InP, (110) slab, approx. thickness 8 Å, Al instead of the outermost In
functional: GGA-PBEsol
workfunction: 5.07 eV

rock-salt LaSe [Fm-3m], (110) surface, 4.3 Å slab
functional: GGA-PBE
workfunction: 2.15 eV

TiNbCN [P4/mmm], (110) surface, 4.3 Å slab
functional: GGA-PBEsol
workfunction: 3.13 eV

VWMoSi6 [Fmm2], (100) surface, 9.1 Å slab
functional: r²SCAN+SOC
workfunction: 4.20 eV

PdSe2 [Pa-3], (100) surface, 12.4 Å film
functional: LDA
workfunction: 5.13 eV
observed: PdSe2 (puckered pentagonal layered, Pbca): work function = 4.88 eV (film, 20 layers, Kelvin probe force microscopy)

VSe [P63/mmc], (11-20) surface, 7.3 Å slab
functional: GGA-PBE
remark: not the ground state; doubtful
workfunction: 4.42 eV

TiMoTe4 [Pmn21], sheet, 2 layers
functional: r²SCAN+D3(BJ)
remark: doubtful
workfunction: 5.11 eV

PdNiGe2 [Pmn21], (100) surface, 3.5 Å slab
functional: GGA-PBE
workfunction: 4.81 eV

HfZrAs4 [Pmn21], (100) surface, 7.3 Å slab
functional: LDA
workfunction: 4.64 eV

Ba2Ca5 [C2/m], (100) surface, 13.1 Å slab
functional: GGA-PBEsol
workfunction: 2.66 eV

fluorite-type CoSi2, (111) surface, 9.2 Å slab
functional: GGA-PBE
workfunction: 5.16 eV
observed: CoSi2 (Fm-3m): work function = 4.4 eV (approximate mid-value of reported values)

InBi, (100) slab, thickness ≈ 12 Å
functional: GGA-PBE
workfunction: 4.04 eV

CdSe [Fm-3m], (110) surface, 6.0 Å film
functional: GGA-PBEsol
workfunction: 4.91 eV

CoCuSbAs [P3m1], (11-20) surface, 5.7 Å slab
functional: GGA-PBEsol
workfunction: 4.65 eV

NiAl, (001) slab, approximately 10 Å thick, indexed in the ordered unit cell, with Sn on the outermost Al sites
functional: LDA
workfunction: 4.41 eV

Bi2InSbS2Te4, Zr substituting for Bi (site 2 of 2) in a sheet, 1 in 4
functional: GGA-PBEsol
workfunction: 4.66 eV